DFT results

DFT-r2SCAN predicts that orthorhombic Sc3Ti3Rh4In6 (Amm2) (constrained to the Hf3Sc3Rh4In6 lattice) has a mean distance to the nearest neighbour of 2.795 Å and a mean distance from the Ti site to its 12 nearest neighbours of 3.030 Å. rMS-RPBEl predicts that rhombohedral Y6MoO12 (R-3) has a calculated band gap of 2.70 eV. PET-OMat-S (machine-learned potential) gives hexagonal KBaBi (P-62m) a lowest optical phonon at the zone centre (negative if imaginary) of 36.46 cm⁻¹. rev-vdW-DF2 predicts that monoclinic Zr3S3Se2Te (Cm) has a volume of 24.9 Å³ per atom. DFT-PBEsol predicts that tetragonal SnNi3 (I4/mmm) has a volume of 12.5 Å³ per atom. Experimentally, SnNi3 (Fm-3m) has a volume of 13.37 Å³/atom (diffraction). SevenNet-l3i5 (machine-learned potential) gives monoclinic MnFeCo2Ni6 (P21/m) a volume of 10.9 Å³ per atom. EAM (force field) gives tetragonal NiFe (P42/mmc) (relaxed from Pmmm) a volume of 11.3 Å³ per atom. In the lab, NiFe (P4/mmm) shows a volume of 11.49 Å³/atom (diffraction). MS-B86bl gives tetragonal MgAu5Ag2 (I4/mmm) (biaxially strained by +1.5% in the (100) plane) a density of states within about 0.2 eV of the Fermi level of 0.280 states/eV per atom. r2SCAN+rVV10 predicts that cubic NbMnPtAl (F-43m) has a volume of 15.4 Å³ per atom. PET-OMat-S (machine-learned potential) predicts that triclinic SnGe2C3Si2 (P1) has a volume of 14.6 Å³ per atom. EAM (force field) predicts that Ni2Co3Cu3Al2 (Pm) has a bulk modulus of 97 GPa. rev-vdW-DF2 predicts that trigonal Hf4TiSe5Te5 (P3m1) has a calculated band gap of 0.00 eV. RPA@r2SCAN predicts that monoclinic ScGaAl2N4 (C2/m) has a formation energy of -1.23 eV per atom. rMS-RPBEl predicts that SrWNiAs2 (I-4m2) has a density of states within about 0.2 eV of the Fermi level of 0.741 states/eV per atom. DFT-PBEsol gives LaRhIn4Si2 (P4/mmm) a lowest optical phonon at the zone centre (negative if imaginary) of 50.21 cm⁻¹. PET-OMat-S (machine-learned potential) gives trigonal CoNi3Cu2 (P3m1) (remark: without LO-TO splitting) a highest zone-center phonon of 289 cm⁻¹.